| compound | symmetry | case | theory | remark | result | experimental value |
|---|---|---|---|---|---|---|
| wurtzite AlP | P63mc | +2% biaxial strain in the (0001) plane | GW (G0W0 from PBE) | - | calculated band gap 2.6 eV | unstrained AlP (zincblende, F-43m): band gap = 2.45 eV (298 K, indirect) |
| GeSiCSn | P3m1, no. 156 | - | r²SCAN | - | density of states within about 0.2 eV of the Fermi level 0.171 states/eV per atom | - |
| ZrSi7C8 | P3m1, no. 156 | - | PBEsol | - | mean electron effective mass 1.00 m_e | - |
| GeHfO4 | Cmmm, no. 65 | - | BLYP | - | volume 12 Å³/atom | GeHfO4 (I41/a): volume = 10.34 Å³/atom (diffraction) |
| Zr4CAs4 | I4/mmm, no. 139 | at 6 GPa | PBEsol | - | lattice constant a 4.577 Å; lattice constant c 20.66 Å; density 5.191 g/cm³; mean distance to the nearest neighbour 2.447 Å; shortest distance from As to its first shell of neighbours 2.525 Å; longest distance from As to its first shell of neighbours 2.773 Å | - |
| 2H-WSe2 | P63/mmc | - | PBE+D3(BJ) | - | volume 20 Å³/atom | volume = 20.26 Å³/atom (diffraction) |
| La2YScO6 | P3m1, no. 156 | - | SevenNet-l3i5 (machine-learned potential) | - | volume 15 Å³/atom | - |
| PtPdSi | Pm, no. 6 | +0.75% biaxial strain in the (001) plane | PBEsol | - | volume 14 Å³/atom | - |
| delafossite CuInO2 | - | -3% uniaxial strain along [0001], other dimensions held | PET-OMat-S+D3(BJ) (machine-learned potential) | - | lowest optical phonon at the zone centre (negative if imaginary) 129.9 cm⁻¹ | - |
| V2TaNbO8 | Immm | no spin | LDA+U | doubtful | density of states within about 0.4 eV of the Fermi level 0.585 states/eV per atom | - |
| NbWFe2Ga4Ge4 | I-42m, no. 121 | - | PBE | not the ground state; doubtful: it includes the strain energy of another functional's geometry | formation energy 0.0 eV/atom | - |
| RuAl2 | I4/mmm, no. 139 | - | PBEsol | - | volume 14 Å³/atom | - |